Simulation summary

Experiment gives unstrained AgAlS2 (I-42d) a band gap of 3.13 eV (single crystal, room-temperature gap). chalcopyrite AgAlS2 (shear strain of +3% between the [110] and [001] directions) was studied in HSE06, where its computed min. direct gap equals 3.169 eV, its hole effective mass (harmonic mean over directions) equals 0.929 m₀, its strain energy per atom equals 1.173 meV per atom and its σ_shear equals 0.849 GPa. Mo4CoRh (F-43m) (on the lattice of Cr4CoRh) was studied in SevenNet-l3i5 (machine-learned potential), where its vL (polycrystal) equals 8.998 km/s, its vt (polycrystal) equals 2.938 km/s and its ΘD (elastic) equals 430.1 K. Sc2AlCo3 (R-3m, No. 166) was studied in SevenNet-l3i5 (machine-learned potential), where its compression modulus equals 127 GPa. Within r2SCAN, Nb2MoCo6Al3 (P4/mmm, No. 123) is found to have a computed band-gap energy of 0.0 eV.